First-principles data

## CaPt2Al (P4/mmm)
SevenNet-l3i5 (machine-learned potential) results
elastic modulus C44: 45.70 GPa
ν_VRH: 0.412
polycrystalline longitudinal elastic wave velocity v_l: 3.732 km/s
polycrystalline shear wave velocity: 1.442 km/s
Debye characteristic temperature from elastic data: 187.2 K

## Mg3Hg4Se7 (R3m)
PET-MAD-S 1.6 (machine-learned potential) results
frequency of the lowest Γ-point optical mode (negative values denote imaginary frequencies): 15.65 cm^-1

## B1 cesium chloride
DFT (PBEsol) results
remark: without LO-TO splitting
top zone-centre optical mode: 98 cm^-1
experiment: CsCl (Pm-3m): highest zone-centre phonon = 101 cm⁻¹ (film, far-infrared transmission)

## trimanganese silicide (Mn3Si) (Pm-3n), at 4 GPa
hybrid DFT (HSE06) results
remark: doubtful
cell volume per atom: 14.8 Å³ per atom
experiment: Mn3Si (Fm-3m) at ambient pressure: volume = 11.67 Å³/atom (diffraction)